Computed values

| Formula | Symmetry | System | lab value | Theory | Remark | Result |
|---|---|---|---|---|---|---|
| trigonal AuCu2Ag | P3m1 | biaxially strained by -2.4% in the (10-10) plane | - | EAM (force field) | - | volume 15 Å³ per atom |
| high quartz (silicon dioxide) | - | biaxially strained by -2% in the (10-10) plane | unstrained SiO2 (P6222): volume = 13.23 Å³/atom (diffraction) | PBE | - | volume 14 Å³ per atom |
| 6H-SiC | P63mc | - | band gap = 3.0 eV (6H, indirect) | HSE06@PBE | - | theoretical bandgap 3.0 eV |
| tetragonal ScAsO4 (scandium orthoarsenate) | I-4 | - | - | PBEsol | - | ρ 2.243 g/cm3; ⟨d_NN⟩ 1.740 Å; a-axis length 5.726 Å; length of lattice vector c 8.302 Å |
| monoclinic Zn2Pb3S3Se2 | Cm | - | - | PET-OMat-S (machine-learned potential) | - | lowest Γ-point phonon frequency excluding acoustic modes (imaginary reported as negative) 32.63 cm^-1 |
| monoclinic Ni3PtSi4 | Pm | same cell size and shape as PtNi3Ge4 | - | PBE | doubtful: the result may have an error that comes from the set-up or the analysis | mean first-shell distance at the Si site 2.535 Å |
| YAgGe | P-62m | -3% uniaxial strain along [11-20] | - | LDA | doubtful: the k-mesh, or the interpolation on it, may be too coarse | electronic density of states near the Fermi level (within about 0.2 eV) 0.142 states/eV per atom |
| orthorhombic Rb2CuCl4 (rubidium tetrachlorocuprate(II)) | Cmce | - | - | vdW-DF-cx | - | magnetization M 0.1 μB/atom |